DFT results

According to r2SCAN, TiSiO4 in I41/a (+1.5% uniaxial strain along [110]) has a cell volume per atom of 8.9 Å3/atom.
At the vdW-DF-cx level, Ru₂CuAl₆ intermetallic in C2/m (uniaxial strain ε = +2.4% along [100]) shows a cell volume per atom of 14.1 Å3/atom.
At the PBEsol level, Ta₄Co₇Ag intermetallic in R3̄m (uniaxial strain ε = -2% along [11̄00]) shows a cell volume per atom of 12.7 Å3/atom.
According to MACE-MPA-0 (machine-learned potential), Fe₇Mn₃ intermetallic in P3m1 has a cell volume per atom of 10.4 Å3/atom.
According to CHGNet 0.3.0 (machine-learned potential), Mn₂₃C₆ (manganese carbide) in Fm3̄m (at 6 GPa) has a cell volume per atom of 9.5 Å3/atom. In experiments on Mn23C6 (Fm-3m) at ambient pressure, the volume is 10.25 Å³/atom (298 K, diffraction).
At the HISS level, D022-type Ni₃Al (remark: doubtful: it relaxed to a cell whose proportions differ from the given one's by over 8%) shows a cell volume per atom of 10.9 Å3/atom.
According to LDA, Cu₆GaSb (copper gallium antimonide) in Pmm2 (at 5 GPa) has a cell volume per atom of 12.5 Å3/atom.
According to r2SCAN, Pb₄HgS₅ (lead mercury sulfide) in I4 has a cell volume per atom of 25.8 Å3/atom.
According to r2SCAN, CoNi₂Sn intermetallic in P4/mmm has a cell volume per atom of 12.6 Å3/atom.
At the PBEsol level, V₂TiSi₂C₅ in P3m1 (+0.5% biaxial strain parallel to (0001)) shows a cell volume per atom of 11.3 Å3/atom.
According to MACE-MPA-0 (machine-learned potential), BaGd2Se3 in C2/m has a cell volume per atom of 28.4 Å3/atom.
According to HSE06+D3(BJ), C₁₅H₇Cl₂N₄O₂ in P2₁/c (at 2 GPa) (remark: doubtful: the cell isn't fully relaxed) has a cell volume per atom of 10.4 Å3/atom. Experimentally, C15H7Cl2N4O2 (P21/c) at ambient pressure has a volume of 11.85 Å³/atom (293 K, diffraction).
At the r²SCAN+D3(BJ) level, AgSb2Te4 in R-3m shows a cell volume per atom of 29.7 Å3/atom.
At the PBEsol level, PtAg₁₅ intermetallic in P6̄m2 shows a cell volume per atom of 16.6 Å3/atom.
At the MACE-MPA-0 (machine-learned potential) level, Ca₃Sc₃Ge₂TaO₁₄ in P321 shows a cell volume per atom of 13.9 Å3/atom.
According to r2SCAN, InNi₄ intermetallic in Immm (in the ferromagnetic phase) has a cell volume per atom of 12.4 Å3/atom.
At the PET-OMat-S (machine-learned potential) level, Sn₂TiO₄ (tin titanium oxide) in P4₂/mbc (+3% biaxial strain parallel to (001)) shows a cell volume per atom of 16.7 Å3/atom.
According to r2SCAN, InAl2C in P63/mmc (at 2 GPa) has a cell volume per atom of 14.5 Å3/atom.
According to rVV10, Pb₃GeSe₄ in Pm (ordered Pm structure) has a cell volume per atom of 30.8 Å3/atom.
At the PET-OMat-S (machine-learned potential) level, PtCo₂Ni₂Al₅ intermetallic in R3m shows a cell volume per atom of 12.5 Å3/atom.
At the PET-OMat-S (machine-learned potential) level, Sr₂AgBi intermetallic in P4/mmm (P4/mmm atomic arrangement with 67% mixed pairs) shows a cell volume per atom of 33.1 Å3/atom.
At the PBEsol level, YV₂Ru₃ intermetallic in P4/mmm (at 6 GPa) shows a cell volume per atom of 14.6 Å3/atom.
At the WC level, bcc In shows a cell volume per atom of 25.8 Å3/atom. Measurements on In (I4/mmm) find a volume of 26.02 Å³/atom (diffraction).
According to r2SCAN, Mg₂HgZnSeTe₃ in Amm2 has a cell volume per atom of 31.0 Å3/atom.
At the EAM (force field) level, FePt₂Pd₆ intermetallic in C2/m shows a cell volume per atom of 14.3 Å3/atom.
According to PBEsol, In2Al3N3P2 in R3m (-3% uniaxial strain along [0001]) has a cell volume per atom of 15.7 Å3/atom.
At the vdW-DF-cx level, La₂Ni₄AlSi₃ (lanthanum nickel aluminum silicide) in P4̄m2 shows a cell volume per atom of 16.2 Å3/atom.
According to PBEsol, IrCo₃Pt intermetallic in R3m has a cell volume per atom of 12.4 Å3/atom.
According to HSE06, CsKAu₂Cl₈ (cesium potassium gold chloride) in C2 has a cell volume per atom of 32.4 Å3/atom.
According to r2SCAN, Co₂HfSi₂ (cobalt hafnium silicide) in I4/mmm (uniaxial strain ε = +2% along [110]) has a cell volume per atom of 13.2 Å3/atom.
At the PBEsol level, RhPt₄Ag₃ intermetallic in P3m1 shows a cell volume per atom of 15.4 Å3/atom.
At the r2SCAN level, NiVO4 in P2/c (at 3 GPa) shows a cell volume per atom of 9.1 Å3/atom.